Hg5Te4S in R3m by r2SCAN → calculated band gap 0.00 eV
monoclinic CuTaO3 in C2/m by an optimally tuned hybrid with spin-orbit coupling → calculated band gap 3.84 eV; vs experiment: CuTaO3 (R-3c): band gap 2.23 eV (powder, diffuse reflectance)
MgZnSe2 in P-4m2, start: r²SCAN by GW (G0W0@r2SCAN) → calculated band gap 3.58 eV
orthorhombic CdAlBO4 in Pnma by G0W0 with spin-orbit coupling → calculated band gap 5.81 eV
LaGaSe2 in Cmcm by HSE06+D3 → calculated band gap 0.00 eV
orthorhombic InAsS3 in Cmc21 by HSE06 → calculated band gap 1.51 eV
tetragonal Ag2InAlSe4 in I-4 by HSE06 → calculated band gap 1.58 eV
monoclinic Sc8FeCu2 in C2/m by revTPSS → calculated band gap 0.00 eV